| crystal | space group | system | theory | remark | result | measured |
|---|---|---|---|---|---|---|
| β-Cu2HgI4 | I-42m | +1.2% uniaxial strain along [110] | DFT-HSE06 | - | calculated band-gap energy 1.71 eV | Cu2HgI4 (I-42m): band gap = 1.96 eV (film, optical measurement) |
| hexagonal AlGaLu₂O₆ | P6̄m2, hexagonal | - | MACE-MPA-0+D3(BJ) (machine-learned potential) | without LO-TO splitting | highest Γ-point phonon frequency 784 cm-1 | - |
| trigonal AlGa₂InO₆ | P3̄m1, trigonal | - | SevenNet-l3i5 (machine-learned potential) | - | compression modulus 185 GPa | - |
| rhombohedral HgMg₆Te₇ | R3m, rhombohedral | - | DFT-PBE | - | atomic volume 34.8 A^3/atom | - |
| cubic BiKO₆Ti₂ | Fm3̄m, cubic | at 8 GPa | GLLB-SC | - | calculated band-gap energy 4.02 eV | K0.5Bi0.5TiO3 (alloy, P4mm) at ambient pressure: optical gap = 3.01 eV (ceramic, direct, (αhν)^2 plot, UV-visible Tauc plot) |
| orthorhombic HgMgSeTe | Pmm2, orthorhombic | - | DFT-PBE | - | density ρ 5.586 g/cm^3; average nearest-neighbor distance 2.700 Å; cell length a 4.520 Å; b-axis length 4.526 Å; lattice constant c 6.269 Å; average distance from the Mg site to its 4 nearest neighbors 2.712 Å | - |
| monoclinic CdNiPt₂ | C2/m, monoclinic | -0.5% biaxial strain in the (010) plane | LDA (VWN) | - | DOS within ~0.2 eV of EF 0.944 states/eV per atom; average electron speed at the Fermi level 3.426 10⁵ m/s | - |
| rhombohedral AlGa₂O₆Sc | R3, rhombohedral | - | DFT-PBEsol | - | atomic volume 9.9 A^3/atom | - |
| trigonal ordered Ga₀.₅Al₀.₅Sb | P3m1, trigonal | - | DFT-PBE | doubtful: the gap is so narrow that the bands may be crossed or inverted | calculated band-gap energy 0.07 eV | - |
| Li7Pb2 | Cmmm | +1.5% uniaxial strain along [100], other dimensions held | DFT-r2SCAN | - | average nearest-neighbor distance 2.792 Å; minimum first-shell distance around Li 2.736 Å; maximum first-shell bond length around lithium 3.539 Å | - |
| Ti2TaMoCo8 | P3m1 | - | DFT (LDA) | doubtful: it includes the strain energy of another functional's geometry | formation energy from the elements -0.25 eV/atom | - |
| monoclinic Ag₃Au₃Sn₂ | Pm, monoclinic | - | PET-OMat-S (machine-learned potential) | - | atomic volume 20.0 A^3/atom | - |
| hexagonal vanadium diboride | P6/mmm, hexagonal | on the lattice of TiB2 | SCAN | - | calculated band-gap energy 0.00 eV | unstrained VB2 (P6/mmm): band gap = 0 eV (a metal, no gap) |
| rhombohedral N₂PbV | R3̄m, rhombohedral | - | DFT-PBE | - | average electron speed at the Fermi level 4.696 10⁵ m/s | - |
| monoclinic B₃Fe₂W | C2/m, monoclinic | - | DFT (LDA) | - | calculated band-gap energy 0.00 eV | - |
| Al2AsSb | R3m | - | rVV10 | without LO-TO splitting | highest Γ-point phonon frequency 340 cm-1 | - |
| monoclinic ordered Mo₀.₃₇₅W₀.₆₂₅N | C2/m, monoclinic | +2.4% uniaxial strain along [001] | TPSS | - | DOS within ~0.4 eV of EF 0.465 states/eV per atom; strain energy per atom 12.71 meV/atom; uniaxial stress (+ tensile, − compressive) 16.87 GPa | - |
| orthorhombic Br₂Cr₂OS | Pmm2, orthorhombic | - | rev-vdW-DF2 | - | calculated band-gap energy 0.20 eV | - |
| rhombohedral AgCo₂Cu₂ | R3̄m, rhombohedral | - | vdW-DF | - | DOS within ~0.2 eV of EF 0.550 states/eV per atom; spin polarization near the Fermi level -46.81 %; highest spin moment of any atom 1.586 μ_B | - |
| trigonal N₂RuZr | P3̄m1, trigonal | - | MACE-MPA-0 (machine-learned potential) | doubtful: it relaxed to a cell whose proportions differ from the given one's by over 8% | formation energy from the elements -0.44 eV/atom | - |
| orthorhombic O₈TiV₃ | Pmmm, orthorhombic | - | DFT-PBEsol | - | calculated band-gap energy 0.00 eV | - |
| cubic AlB₃P₄ | P4̄3m, cubic | - | DFT-PBEsol | - | atomic volume 13.7 A^3/atom | - |
| monoclinic ordered PdSi₀.₂₅Ge₀.₇₅ | Pm, monoclinic | - | PET-OMat-S (machine-learned potential) | - | atomic volume 16.2 A^3/atom | - |
| wurtzite gallium phosphide | P6₃mc, hexagonal | -1.5% biaxial strain in the (0001) plane | GW (G0W0 from PBEsol) | - | calculated band-gap energy 1.99 eV | GaP (P63mc): band gap = 2.19 eV (nanostructure, film, 10 K, photoluminescence excitation) |